{"formula": "HoHfN2", "sg": "P4/mmm", "xc": "r²SCAN", "V/N [Å3/atom]": 12.8}
{"formula": "LiVMoO6", "sg": "Cm", "xc": "r2SCAN+rVV10", "V/N [Å3/atom]": 11.4}
{"formula": "ordered CuInSe0.5S1.5", "sg": "C2", "xc": "r²SCAN", "V/N [Å3/atom]": 22.0}
{"formula": "MnVO4", "sg": "C2/c", "xc": "r2SCAN+U", "V/N [Å3/atom]": 12.2}
{"formula": "Ba2GeTe2Se2", "sg": "P2_1/m", "xc": "r²SCAN", "V/N [Å3/atom]": 34.7, "experiment": "volume = 33.13 Å³/atom (diffraction)"}
{"formula": "Ta2Se", "sg": "P4/nmm", "xc": "r2SCAN+rVV10", "V/N [Å3/atom]": 18.9, "experiment": "volume = 18.67 Å³/atom (diffraction)"}
{"formula": "NbNiAs", "sg": "Pnma", "xc": "GGA-PBEsol", "V/N [Å3/atom]": 13.9}
{"formula": "InGaTe3", "sg": "Cc", "xc": "HSE", "V/N [Å3/atom]": 34.9}
{"formula": "Nb", "sg": "Im-3m", "case": "no spin", "xc": "r²SCAN", "V/N [Å3/atom]": 18.0, "experiment": "Nb (Im-3m): volume = 18.56 Å³/atom (diffraction)"}
{"formula": "ζ-Mn2N", "sg": "Pbcn", "xc": "r²SCAN", "V/N [Å3/atom]": 11.1}
{"formula": "CaY2Se4", "sg": "P2/m", "xc": "r²SCAN", "V/N [Å3/atom]": 28.4}
{"formula": "Nb7Ga", "sg": "Im-3m", "xc": "r²SCAN", "V/N [Å3/atom]": 17.6}
{"formula": "BaAl5", "sg": "P6/mmm", "xc": "GGA-PBEsol", "V/N [Å3/atom]": 21.3}
{"formula": "LaGaTe2", "sg": "P2_1/m", "xc": "r2SCANh", "V/N [Å3/atom]": 29.9}
{"formula": "AgCNO", "sg": "Cmcm", "xc": "r2SCAN+rVV10", "V/N [Å3/atom]": 14.3}
{"formula": "Mg3NF3", "sg": "Pmmm", "xc": "HSE", "V/N [Å3/atom]": 11.0, "experiment": "Mg3NF3 (Pm-3m): volume = 10.71 Å³/atom (diffraction)"}